* FeCoNi (I4mm): PBEsol longitudinal speed of sound in a polycrystal 5.974 km/s, transverse speed of sound in a polycrystal 3.012 km/s, elastic Debye temperature 456.5 K
* SrLaCdIn (F-43m): PET-MAD-S 1.6 (machine-learned potential) longitudinal speed of sound in a polycrystal 3.433 km/s, transverse speed of sound in a polycrystal 1.939 km/s, elastic Debye temperature 204.1 K
* V8NiPd2Pt (C2/m): PBEsol longitudinal speed of sound in a polycrystal 5.721 km/s, transverse speed of sound in a polycrystal 2.547 km/s, elastic Debye temperature 362.3 K
* Fr₄SeS₅ (Cm): PBEsol longitudinal speed of sound in a polycrystal 2.008 km/s, transverse speed of sound in a polycrystal 1.117 km/s, elastic Debye temperature 113.3 K
* TaMo₂ (Fd-3m): PET-MAD-S 1.6 (machine-learned potential) longitudinal speed of sound in a polycrystal 5.328 km/s, transverse speed of sound in a polycrystal 2.851 km/s, elastic Debye temperature 372.2 K
* hawleyite (CdS): PET-MAD-S 1.6 (machine-learned potential) longitudinal speed of sound in a polycrystal 4.100 km/s, transverse speed of sound in a polycrystal 1.742 km/s, elastic Debye temperature 199.5 K [experimental value: CdS (P63mc): transverse speed of sound = 1.8 km/s (300 K); CdS (hexagonal, point group 6mm, P63mc): longitudinal speed of sound = 4500 m/s, or 4.5 km/s (single crystal, extensional mode); CdS (wurtzite, P63mc): Debye temperature = 219 K (0 K)]
* TiCoBi (F-43m): PET-OMAD-S (machine-learned potential) longitudinal speed of sound in a polycrystal 4.535 km/s, transverse speed of sound in a polycrystal 2.351 km/s, elastic Debye temperature 301.6 K
* Co₃IrGe₄ (Pm): PBEsol longitudinal speed of sound in a polycrystal 5.262 km/s, transverse speed of sound in a polycrystal 2.737 km/s, elastic Debye temperature 384.9 K
* AlGaPSb (Pmc2₁): PBEsol longitudinal speed of sound in a polycrystal 5.177 km/s, transverse speed of sound in a polycrystal 2.917 km/s, elastic Debye temperature 333.8 K
* LaCu4In (F-43m): PBEsol longitudinal speed of sound in a polycrystal 4.288 km/s, transverse speed of sound in a polycrystal 2.143 km/s, elastic Debye temperature 283.0 K
* half-Heusler LiAlSn (F-43m): PET-MAD-S 1.6 (machine-learned potential) longitudinal speed of sound in a polycrystal 5.148 km/s, transverse speed of sound in a polycrystal 3.172 km/s, elastic Debye temperature 371.6 K
* ZrAl₇ (Fm-3m): PET-MAD-S 1.6 (machine-learned potential) longitudinal speed of sound in a polycrystal 6.524 km/s, transverse speed of sound in a polycrystal 3.711 km/s, elastic Debye temperature 478.1 K
* BaSr₅O₂S₄ (Cm): PBEsol longitudinal speed of sound in a polycrystal 4.727 km/s, transverse speed of sound in a polycrystal 2.633 km/s, elastic Debye temperature 303.4 K
* RbKO (F-43m): SevenNet-0 (machine-learned potential) longitudinal speed of sound in a polycrystal 3.360 km/s, transverse speed of sound in a polycrystal 1.516 km/s, elastic Debye temperature 175.3 K
* Pt2InZn (Pmmm): PBEsol longitudinal speed of sound in a polycrystal 4.082 km/s, transverse speed of sound in a polycrystal 1.828 km/s, elastic Debye temperature 245.4 K
* ScCo2Ag (P4/mmm): PBEsol longitudinal speed of sound in a polycrystal 5.441 km/s, transverse speed of sound in a polycrystal 2.914 km/s, elastic Debye temperature 404.3 K
* NaAgS (F-43m): PET-MAD-S 1.6+D3(BJ) (machine-learned potential) longitudinal speed of sound in a polycrystal 4.130 km/s, transverse speed of sound in a polycrystal 2.144 km/s, elastic Debye temperature 262.7 K
* MgZnGe2As4 (I-4): PBEsol longitudinal speed of sound in a polycrystal 4.671 km/s, transverse speed of sound in a polycrystal 2.551 km/s, elastic Debye temperature 295.8 K
* cubic ZrAl₃: PET-OMAD-S (machine-learned potential) longitudinal speed of sound in a polycrystal 6.391 km/s, transverse speed of sound in a polycrystal 3.705 km/s, elastic Debye temperature 477.3 K [experimental value: ZrAl3 (I4/mmm): Debye temperature = 577 K (single crystal, 295 K, from elastic constants, ultrasonic velocities)]
* Ga₂Al₂B₂Sb₅P (C2): MACE-MPA-0 (machine-learned potential) longitudinal speed of sound in a polycrystal 4.516 km/s, transverse speed of sound in a polycrystal 2.272 km/s, elastic Debye temperature 263.2 K
* Cd₂TeSe (P-4m2): PBEsol longitudinal speed of sound in a polycrystal 3.382 km/s, transverse speed of sound in a polycrystal 1.585 km/s, elastic Debye temperature 168.7 K
* HfV2Pd2 (Cmcm): PBEsol longitudinal speed of sound in a polycrystal 4.628 km/s, transverse speed of sound in a polycrystal 1.980 km/s, elastic Debye temperature 269.0 K
* K₃Sc₃Te₅Se (Cm): HSE06 longitudinal speed of sound in a polycrystal 3.791 km/s, transverse speed of sound in a polycrystal 2.212 km/s, elastic Debye temperature 231.3 K
* half-Heusler HfPtGe: PET-MAD-S 1.6 (machine-learned potential) longitudinal speed of sound in a polycrystal 4.187 km/s, transverse speed of sound in a polycrystal 2.049 km/s, elastic Debye temperature 256.3 K
* FeNi4 (Immm): PBEsol longitudinal speed of sound in a polycrystal 6.323 km/s, transverse speed of sound in a polycrystal 3.409 km/s, elastic Debye temperature 516.5 K
* Zr₃NbO₈ (P-43m): MACE-MPA-0 (machine-learned potential) longitudinal speed of sound in a polycrystal 6.801 km/s, transverse speed of sound in a polycrystal 2.857 km/s, elastic Debye temperature 425.4 K
* VW2C2N (Amm2): PBEsol longitudinal speed of sound in a polycrystal 7.611 km/s, transverse speed of sound in a polycrystal 4.633 km/s, elastic Debye temperature 714.4 K
* Ta₂Ti₂CN (Imm2): PBEsol longitudinal speed of sound in a polycrystal 5.706 km/s, transverse speed of sound in a polycrystal 2.886 km/s, elastic Debye temperature 408.1 K
* Cs₂PbZnF₆ (Fm-3m): PET-MAD-S 1.6+D3(BJ) (machine-learned potential) longitudinal speed of sound in a polycrystal 3.939 km/s, transverse speed of sound in a polycrystal 2.041 km/s, elastic Debye temperature 259.8 K
* BaSrIn4O8 (Pm): PBEsol longitudinal speed of sound in a polycrystal 5.092 km/s, transverse speed of sound in a polycrystal 2.590 km/s, elastic Debye temperature 349.5 K
* Ba₃GaO (Pm-3m): MACE-MPA-0 (machine-learned potential) longitudinal speed of sound in a polycrystal 3.260 km/s, transverse speed of sound in a polycrystal 1.841 km/s, elastic Debye temperature 190.6 K
* TaWB (Cmcm): PBEsol longitudinal speed of sound in a polycrystal 5.875 km/s, transverse speed of sound in a polycrystal 3.421 km/s, elastic Debye temperature 484.8 K